Computed values

Crystal & Symmetry & System & Functional & Remark & Result & observed \\
\hline
amorphous In-Ga-Zn oxide (In:Ga:Zn = 1:3:6) & - & Zn atom (neighbours O at 1.93, 1.94, 2.00 and 2.01 Å; nearest metal Zn at 2.95 Å; 4.66 Å from the defect) at an O vacancy (charge +1; the missing O was bonded to 1 Ga and 3 Zn; nearest metals Zn at 1.7 Å, Zn at 2.0 Å, Zn at 2.6 Å, Ga at 2.7 Å and Ga at 3.4 Å) & LAK on r2SCAN geometries & a learned potential made the glass; this form is never the stable one in HSE06 & atomic s spin population ρ_s in the PAW sphere 0.002 electrons; on-site p spin magnetisation within the PAW radius 0.002 electrons; local d spin magnetization in the PAW sphere 0.001 electrons & - \\
the reaction CHCHCHCHCC* → CCHCHCHCC* + H* on Si-terminated tetragonal WSi2(112) & - & - & rev-vdW-DF2 & this method missed its lab check; the surface itself rearranges & energy barrier for the surface reaction from the adsorbed initial state 1.22 eV & - \\
surface reaction MoOCl3* + Si* ⟶ MoOCl2* + SiCl* on the Mo(110) slab & - & - & r2SCAN+rVV10//rev-vdW-DF2 & this method puts whole depositions too far uphill & energy change of the surface reaction, each species adsorbed on its own 0.61 eV & - \\
gaseous B(OiPr) & - & name: isopropoxoboron & binary-encounter-Bethe (BEB) theory on Hartree-Fock orbitals with an ωB97M-V threshold & not checked against measurements & total electron impact ionisation cross-section at 10 eV 0.191 Å²; total electron impact ionisation cross-section at 12 eV 0.585 Å²; total electron impact ionisation cross-section at 15 eV 1.26 Å²; total electron impact ionisation cross-section at 20 eV 3.31 Å²; total electron impact ionisation cross-section at 30 eV 6.73 Å²; total electron impact ionisation cross-section at 50 eV 9.78 Å² & - \\
bare Rh(111) slab & - & N atom (bonded to 3 H, and to Rh of the surface) of intact adsorbed NH3, coverage 1.01 per nm² & PBEsol ΔSCF on r2SCAN+rVV10 geometries & - & N 1s core-level binding energy (CLBE, Fermi-level reference, aligned to one measured peak) 399.93 eV & - \\
gaseous OsI & - & name: osmium monoiodide & B2GP-PLYP-D3(BJ)//ωB97X-D3(BJ) & not checked against measurements; includes a large, rough spin-orbit shift; not a one-electron transition, so may not be a spectrum's first strong band & IE_v 8.13 eV & - \\
adsorbate-free anatase TiO2(101) & - & etch step *TiF3 + HF(g) → *TiF3-F + H (on 1 O) (HF splitting its H-F bond; once the site has reacted with 3 HF), 1.16 nm² cell & transition-state theory on ωB97M-V//r2SCAN+rVV10 & not checked against measurements; a lower path may exist & log10 of the reaction rate per free site (s⁻¹) from the gas at 1 Torr and 250 °C 2.8; log10 of the reaction rate per free site (s⁻¹) from the gas at 1 Torr and 600 °C 2.9; log10(k/s⁻¹) from the adsorbed state at 25 °C -1.3; log10(k/s⁻¹) from the adsorbed state at 250 °C 5.1; log10(k/s⁻¹) from the adsorbed state at 600 °C 8.5 & - \\
wurtzite GaN & - & nearest-neighbor B_Ga–V_Ga pair, charge -2, spin 1/2, about C1 symmetry, nucleus: Ga with 4 N at 1.94 to 2.00 Å, 3.25 Å from the atom with the most spin & PBEsol on HSE06 geometries & the isotropic part lacks core polarization & ⁶⁹Ga isotropic hyperfine coupling -8.53 MHz; Ga-69 dipolar hyperfine constant A_dip (A∥ = A_iso + 2A_dip) 0.50 MHz & - \\
cassiterite (SnO2) & - & Ga_Sn defect, charge 0, spin 1/2, about C2v symmetry, nucleus: Ga with 6 O at 1.90 to 2.20 Å, part of the defect, 2.2 Å from the atom with the most spin & r2SCAN on HSE06 geometries & the isotropic part lacks core polarization; in a test radical the isotropic part was over 25% off the all-electron value & ⁶⁹Ga isotropic hyperfine coupling -34.1 MHz; Ga-69 dipolar hyperfine constant A_dip (A∥ = A_iso + 2A_dip) 0.34 MHz & - \\
Ag(111) + 0.9 Cl nm⁻² (terrace) & - & etch step *Ag + *Cl → AgCl(g) (the Ag is an adatom, and takes Cl from the terrace), 1.15 nm² cell & rev-vdW-DF2//r2SCAN+rVV10 & not checked against measurements & reaction energy including product desorption 2.03 eV; reaction energy with the adsorbed products as the final state 0.04 eV; energy to desorb the gaseous product 1.99 eV & - \\
RhS⁺ → Rh⁺ + S in the gas phase & - & - & ωB97M-V//ωB97X-D3(BJ) & not checked against measurements; an atom's spin-orbit lowering may be too small & dissociation energy D_0 2.39 eV & - \\
the first transition state in the aqueous cleavage of the Si-Si bond of Si(OH)3-SiH3 (a cluster model of silicon) by HF & - & 3 further explicit waters, etchant at 1 mol/L, associative path; at this point: Si-F forms and 2 H transfers & ωB97M-V/SMD//B3LYP-D4 & - & bond order (Wiberg) of the Si–Si linkage to the departing fragment 0.88; IAO partial charge of the central Si 1.55 e; leaving Si atom charge (IAO) 0.28 e; Wiberg index of the developing Si···F bond 0.30 & - \\
a-InGaZnO4 (cooled at 3 K/ps) with interstitial O & - & at a site where it rests at charge 0 as a peroxide ion, with O bonded to Ga at 1.89 Å, Zn at 2.01 Å, Ga at 2.27 Å, and O bonded to Ga at 1.96 Å, Zn at 2.26 Å & HISS & a learned potential made the glass; not checked against measurements, and a related check on crystals missed; a single hole may be bound too weakly; one site in one model & effective Hubbard correlation energy U of the defect 0.25 eV & - \\
(-111)-oriented monoclinic HfO2 after surface hydroxylation (2.3 × 10¹⁴ terminal and 2.3 × 10¹⁴ bridging OH groups/cm²) & - & surface O atom (bonded to H and Hf, and to Ru of the adsorbate; 0.1 Å above the adsorbate-free surface's top heavy atom) beside the adsorbed product of the step O-H* + Ru(EtCp)(dmpd) → O-Ru(EtCp)* + Hdmpd (dmpd = 2,4-dimethylpentadienyl), coverage 0.76 per nm² & r2SCAN+rVV10 & the product may have lower forms & interatomic distance between bonded O and H atoms 0.96 Å; interatomic distance between bonded O and Hf atoms 2.08 Å; surface–adsorbate O–Ru bond length 2.09 Å & - \\
gas-phase ion-pair formation e⁻ + AlMe3(SMe2) → AlMe2(SMe2)⁺ + CH3⁻ + e⁻ & - & - & ωB97M-V//ωB97X-D3(BJ) & not checked against measurements & 0 K thermochemical threshold energy 8.44 eV & - \\
gaseous COI2 & - & name: diiodooxocarbon & r2SCAN-D4//ωB97X-D3(BJ) & this method's mean absolute error is over its lab check's limit & IE_v 9.37 eV & - \\
TiC & Fm-3m & Cl randomly substituted for C, 5.8 per 100 lattice sites, or 12% of the C sites & DFT (PBEsol) & - & mass per unit volume 4.94 g cm⁻³; ΔV/V_0 vs. the defect-free crystal with equal site count (uncertainty ≥ 0.5 percentage points) 6.0 % & - \\
aqueous [CoF6]³⁻ & - & octahedral, singlet & B3LYP-D4/C-PCM with no outer waters & a species may have a lower form & Co–F bond distance 1.886 Å & - \\
inward migration of hydrogen at the Al/Ni-terminated (110) surface of NiAl & - & 1.4 H atoms/nm², from its most stable site on the surface to that up to 2.15 Å deep & BEEF-vdW on rescaled rev-vdW-DF2 geometries & not checked against measurements & E_a (overall, without ZPE) 1.27 eV & - \\
LiIr & P-6m2 & - & DFT (PBEsol) & - & a-axis length 2.637 Å; cell length c 4.3625 Å & a = 2.65, c = 4.399 Å (hexagonal, isostructural to LiRh (P-6m2), powder XRD) \\
bcc Ta(110) / bcc W(110) junction & - & listed from the bottom up, strained by up to 2.1%, close-packed rows parallel & PBEsol with spin–orbit coupling + Landauer transport & the same calculation in r2SCAN missed its lab check; an idealized interface & specific resistance (resistance × area) 1.18 fΩ m²; ⟨R⟩ for electrons impinging from the bottom Ta lead 73.9 %; average electron reflection coefficient, incident from the top W 34.5 %; area-normalised Landauer conductance, G/A 0.4578 ×10¹⁵ S/m² & - \\
*CH3C(CH2)CH3 → *CH3C(CH2)CH2 + *H on theta-CuAl2(001) (Al-terminated) & - & - & optB88-vdW//rev-vdW-DF2 & not checked against measurements & energy change of the surface reaction, each species adsorbed on its own 0.07 eV & - \\
Ta3B2 & P4/mbm & (001) top surface, current in that plane and perpendicular to [100], single crystal with fully diffuse surfaces & r2SCAN + a Boltzmann size-effect model & not checked against measurements; its bulk resistivity comes from a calculation that missed its lab check & electrical resistivity as a 5 nm thin film at 295 K 38.7 μΩ cm; electrical resistivity as a 10 nm thin film at 295 K 25.3 μΩ cm; electrical resistivity as a 20 nm thin film at 295 K 18.0 μΩ cm & - \\
scission of surface-bound Co(CH2CHCH2)(CO) into surface-bound Co(CO) and CH2CHCH2 on the Al/Co termination of CoAl(110) & - & - & r2SCAN+rVV10//rev-vdW-DF2 & the same calculation in rev-vdW-DF2 missed its lab check; a structure isn't fully relaxed; the energy of spin polarization is rev-vdW-DF2's; may be too high, as its change with spin is borrowed; the slab's lower magnetic state isn't used & energy barrier for the surface reaction from the adsorbed initial state 1.12 eV & - \\